{"compound": "trigonal BaO8Si2Sr2Zn", "space_group": "P-3m1", "method": "GLLB-SC", "calculated band gap [eV]": 7.7}
{"compound": "trigonal C2HfNZr2", "space_group": "P-3m1", "system": "lattice parameters set to Zr2NbC2N values", "method": "hybrid DFT (HSE06)", "calculated band gap [eV]": 0.0}
{"compound": "orthorhombic Ca6In3NiPd2", "space_group": "Cmmm", "method": "SG4", "calculated band gap [eV]": 0.0}
{"compound": "cubic ordered Ni2Sn0.5Si0.5O4", "space_group": "F-43m", "system": "under 2 GPa", "method": "r2SCAN+rVV10", "calculated band gap [eV]": 1.9}
{"compound": "monoclinic NPSr3", "space_group": "Cm", "method": "PBE0", "calculated band gap [eV]": 1.8}
{"compound": "Ba2CuTeO6", "space_group": "I4/mmm", "method": "hybrid DFT (HSE06)", "calculated band gap [eV]": 2.3}
{"compound": "monoclinic CdClIMgO2Pb", "space_group": "Cm", "method": "RS-DDH", "calculated band gap [eV]": 4.3}
{"compound": "HfTiMoAg", "space_group": "P4mm", "method": "hybrid DFT (HSE06)", "calculated band gap [eV]": 0.0}
{"compound": "chalcopyrite AgAlS2", "system": "-1.2% (001) biaxial strain", "method": "hybrid DFT (HSE06)", "calculated band gap [eV]": 3.2, "lab value": "unstrained AgAlS2 (chalcopyrite, I-42d): band gap 3.13 eV"}
{"compound": "HfZrTi8Mn2", "space_group": "P-1", "method": "AM05", "calculated band gap [eV]": 0.0}
{"compound": "triclinic Br6PtSe2", "space_group": "P-1", "method": "HSE06+D3(BJ)", "calculated band gap [eV]": 2.5}
{"compound": "CuGa3As2Te2", "space_group": "P-4m2", "system": "-0.5% biaxial strain in the (110) plane", "method": "evGW0@r2SCAN", "calculated band gap [eV]": 0.8}
{"compound": "V2ZnN", "space_group": "P63/mmc", "method": "hybrid DFT (HSE06)", "calculated band gap [eV]": 0.0}
{"compound": "orthorhombic ordered Cs2AuP0.5As0.5", "space_group": "Amm2", "method": "HISS", "calculated band gap [eV]": 1.5}
{"compound": "rhombohedral ordered Ga0.4Al0.6P0.6As0.4", "space_group": "R3m", "system": "-0.5% (0001) biaxial strain", "method": "r2SCAN+rVV10", "calculated band gap [eV]": 1.5}
{"compound": "orthorhombic AsLaMn2Sb", "space_group": "Cmcm", "method": "hybrid DFT (HSE06)", "calculated band gap [eV]": 0.0}
{"compound": "HfZrGe2O8", "space_group": "I-4", "method": "GW (G0W0@PBE)", "calculated band gap [eV]": 6.0}
{"compound": "trigonal ordered In0.5Ga0.5P0.5Sb0.5", "space_group": "P3m1", "system": "under +2.25% shear between [0001] and [1-100]", "method": "hybrid DFT (HSE06)", "calculated band gap [eV]": 0.5}
{"compound": "cubic HfN4Ru3", "space_group": "Pm-3m", "method": "hybrid DFT (HSE06)", "calculated band gap [eV]": 0.0}
{"compound": "CoNi2", "space_group": "I4/mmm", "system": "-1% biaxial strain in the (001) plane", "method": "DFT (LDA)", "calculated band gap [eV]": 0.0}
{"compound": "hexagonal ordered Sn0.5Ge0.5", "space_group": "P-6m2", "system": "uniaxial [0001] strain of +0.75%", "method": "hybrid DFT (HSE06)", "calculated band gap [eV]": 0.0}
{"compound": "AlSeCl7", "space_group": "P1", "system": "at 4 GPa", "method": "DFT (LDA)", "calculated band gap [eV]": 2.7}
{"compound": "Ge5S2Se2Te", "space_group": "R3m", "method": "hybrid DFT (HSE06)", "calculated band gap [eV]": 0.6}
{"compound": "tetragonal CFe2Ga2Y", "space_group": "P4/mmm", "method": "hybrid DFT (HSE06)", "calculated band gap [eV]": 0.0}
{"compound": "KRb3Pd2H4", "space_group": "Amm2", "method": "hybrid DFT (HSE06)", "calculated band gap [eV]": 1.6}
{"compound": "α-quartz SiO2", "space_group": "P3221", "system": "+2% biaxial strain in the (0001) plane, other dimensions held", "method": "DD-PBE0", "calculated band gap [eV]": 10.3, "lab value": "unstrained SiO2 (quartz, P3121): band gap 9.0 eV (approximate)"}
{"compound": "monoclinic Au3RhTa2", "space_group": "Pm", "method": "hybrid DFT (HSE06)", "calculated band gap [eV]": 0.0}
{"compound": "orthorhombic ordered Mg0.25Zn0.75Se0.75Te0.25", "space_group": "Pmm2", "system": "lattice parameters set to CdZn3Se3Te values", "method": "MN15-L", "calculated band gap [eV]": 1.8}
{"compound": "tetragonal Br4CsMgRb", "space_group": "I4mm", "method": "BLYP", "calculated band gap [eV]": 3.8}
{"compound": "monoclinic ordered Cs0.5Rb0.5HSe", "space_group": "Pm", "method": "EV93", "calculated band gap [eV]": 3.3}
{"compound": "trigonal C2K2Pd", "space_group": "P-3m1", "method": "evGW@r2SCAN", "calculated band gap [eV]": 2.7, "lab value": "optical gap 2.55 eV (at the absorption edge's inflection point, at an unstated temperature, by diffuse reflectance, on a powder)"}
{"compound": "TaRh", "space_group": "P4/mmm", "system": "on the lattice of TaPt", "method": "DFT (PBEsol)", "calculated band gap [eV]": 0.0, "lab value": "unstrained TaRh (phase not stated): band gap 0 eV (a metal, no gap)"}